Computed values

## SrLaCuGa in F-43m
PBEsol results
softest optical mode frequency at q = 0 (negative if unstable): 69.41 cm^-1
total EPC strength λ: 0.641
300 K electron mean free path: 3.756 nm

## LiCu2PSe4 in I-42m
r²SCAN results
atomic volume: 21.2 Å³/atom

## Lu2TaNbO8 in P2
r²SCAN results
formation energy: -3.48 eV per atom

## CuSn2GaO4 in C2/m, +3% uniaxial strain along [001], other dimensions held
HSE06 results
⟨dNN⟩: 1.972 angstrom
minimum first-shell coordination distance d_min of Ga: 1.914 angstrom
maximum distance from Ga to its first-shell neighbors: 2.112 angstrom

## Sb2S2Se in R-3m, -2.25% biaxial strain in the (0001) plane, other dimensions held
rVV10 results
average in-plane stress (tensile positive): -2.930 GPa

## MgTi2Cu3 in P4/mmm
HSE06 results
softest optical mode frequency at q = 0 (negative if unstable): 101.3 cm^-1

## Ag2RbPS4 in I-42m
PBEsol results
Debye temperature derived from elastic moduli: 217.7 K

## Na2Hf2O5 in C2/m, +1.5% uniaxial strain along [100], other dimensions held
r²SCAN results
remark: without LO-TO splitting
ω_max(Γ): 796 cm^-1

## NaBHfO4 in I-4
LDA+U results
hole effective mass mh* harmonically averaged over directions: 3.061 m_e

## Ti2V in Cmcm
LDA results
near-Fermi-level density of states (DOS, window half-width ≈ 0.2 eV): 1.439 states/eV per atom

## NbV2C in Cmcm
PBEsol results
electrical resistivity at 300 K: 16.9 μΩ·cm

## Si2CSn in Fmm2, -3% biaxial strain in the (010) plane
PBEsol results
strain energy: 22.82 meV per atom
average in-plane stress (tensile positive): -6.793 GPa

## VGe2 (vanadium digermanide) in I4/mmm, +3.6% shear strain between [001] and [110]
HSE06 results
remark: without LO-TO splitting
ω_max(Γ): 264 cm^-1

## MoSi2-type Ti2Zn in I4/mmm
LDA+SOC results
formation energy: -0.17 eV per atom

## ZnIn2SeS3 in Cm
HSE06 results
theoretical energy band gap: 2.24 eV

## chalcostibite copper antimony disulfide in Pnma, -0.5% biaxial strain in the (001) plane
PBEsol results
remark: without LO-TO splitting
ω_max(Γ): 346 cm^-1
measured: CuSbS2 (chalcostibite, Pnma): highest zone-centre phonon = 335 cm⁻¹ (film, Raman)

## RhCu2 in I4/mmm
PBEsol+SOC results
theoretical energy band gap: 0.00 eV

## Ta6O in C2/m, +2.4% biaxial strain in the (001) plane, other dimensions held
HSE12s+SOC results
theoretical energy band gap: 0.00 eV

## IrPtGe in F-43m
LDA results
near-Fermi-level density of states (DOS, window half-width ≈ 0.2 eV): 0.305 states/eV per atom
Fermi velocity averaged over the Fermi surface: 10.03 10⁵ m/s

## BaSr2Ga3Sn3H3 in R3
MACE-MPA-0 (machine-learned potential) results
incompressibility: 38 GPa

## Pd4ZnCuAl2 in Cmmm
LDA results
near-Fermi-level density of states (DOS, window half-width ≈ 0.2 eV): 0.301 states/eV per atom

## VMo2CrO6 in R3, at 4 GPa
r²SCAN results
near-Fermi-level density of states (DOS, window half-width ≈ 0.2 eV): 0.432 states/eV per atom

## SrCaLi2P2 in P-3m1
r²SCAN results
electron effective mass: 0.49 m_e

## ordered TiPtGe0.5Si0.5 in R3m
PBEsol results
remark: doubtful
mean electronic dielectric constant ε∞: 18.55
long-wavelength refractive index n∞ averaged over polarisation directions: 4.307

## CN in Pnnm, -3% biaxial strain in the (010) plane
r²SCAN results
atomic volume: 5.9 Å³/atom

## ScGaCO in R-3m
SevenNet-0 (machine-learned potential) results
atomic volume: 12.1 Å³/atom

## Fe3Pt6MnNi2 in C2/m
HSE06 results
remark: not the ground state
theoretical energy band gap: 0.00 eV

## Ti2WRu in Fm-3m
PET-OMat-S (machine-learned potential) results
incompressibility: 190 GPa

## NaLiAu2F8 in C2/m
r²SCAN results
formation energy: -1.89 eV per atom

## CuIn3P2Te2 in P-4m2
r²SCAN results
softest optical mode frequency at q = 0 (negative if unstable): 44.18 cm^-1
average κL at 300 K: 11.21 W/m-K
κL (⊥ c, 300 K): 12.94 W/m-K
κph ∥ c at 300 K: 7.773 W/m-K
mean phonon thermal conductivity κph at 300 K, excluding phonon-isotope scattering: 11.40 W/m-K

## monoclinic lanthanum niobate, -1.2% biaxial strain in the (001) plane
r²SCAN+SOC results
theoretical energy band gap: 4.20 eV
measured: LaNbO4 (C2/c): optical gap = 4.35 eV (from a fit that allows for excitons, at an unstated temperature, by diffuse reflectance, on a powder)

## D022 TaPd3 in I4/mmm, +3.6% uniaxial strain along [100]
PET-MAD-S 1.6 (machine-learned potential) results
atomic volume: 15.3 Å³/atom
measured: unstrained TaPd3 (I4/mmm): volume = 15.01 Å³/atom (diffraction)